[r2SCAN+rVV10] NbSi₄C₅ in #119, Si_{Nb}⁰ center, 50-atom supercell (remark: doubtful: the cells may differ in a second way, such as a distortion that only some of them made, so their differences needn't come from the stated change): electronic DOS in a window of about ±0.4 eV centered on the Fermi energy = 0.137 states/eV per atom
[N12] Cs₂SrMnBr₆ in #164, Liᵢ⁰ center, 30-atom simulation cell, with respect to the elemental phases (remark: doubtful: it includes the strain energy of another functional's geometry): E_f = 0.09 eV
[HISS] PdGe3P2 in P1: electronic DOS in a window of about ±0.4 eV centered on the Fermi energy = 0.062 states/eV per atom
[PBEsol] La2Au4Ga3Sb in P-4m2, neutral La vacancy, 30-atom cell, from the pure elements: E_f = 4.07 eV
[r2SCAN+rVV10] HfNi₃Ge₂ in #194, V_{Hf}⁰ center, 36-atom simulation cell, with respect to the elemental phases: E_f = 3.29 eV
[r2SCAN] Pd₂AgCu₃ in #123, (101) surface plane, 8.5 Å thick film: WF = 4.45 eV
[HISS] In₄GeS₃ in #139, (100) surface plane, 13.9 Å thick film: WF = 4.15 eV
[PBEsol] Na3As-type sodium phosphide, V_{Na}⁰ center (9-fold site), 24-atom supercell (remark: doubtful: the moment doesn't fit the electron count, so bands are partly filled on this k-mesh): net spin magnetic moment per cell = 0.900 Bohr magnetons, maximum spin magnetic moment on a single atom = 0.114 Bohr magnetons
[DD-r2SCANH] Mn₂FeC₆N₆ in #162, N_{C}⁰ center, 30-atom supercell (remark: doubtful): theoretical largest eigenvalue gap in the neighborhood of the Fermi level = 2.640 eV
[r2SCAN] RhSn₄ in #68, (110) surface plane, 11.1 Å thick film: specific surface energy = 0.71 J/m^2
[r2SCAN0] palmierite-type barium orthovanadate, P_{O} center (5-fold site), 12.5% P substitution (remark: doubtful): theoretical largest eigenvalue gap in the neighborhood of the Fermi level = 2.106 eV; vs experimental value: undoped Ba3V2O8 (R-3m): band gap = 3.57 eV (powder, UV-vis diffuse reflectance)
[MACE-MPA-0 (machine-learned potential)] In₂Hf₂O₇ in #12: E_form = -2.68 eV/atom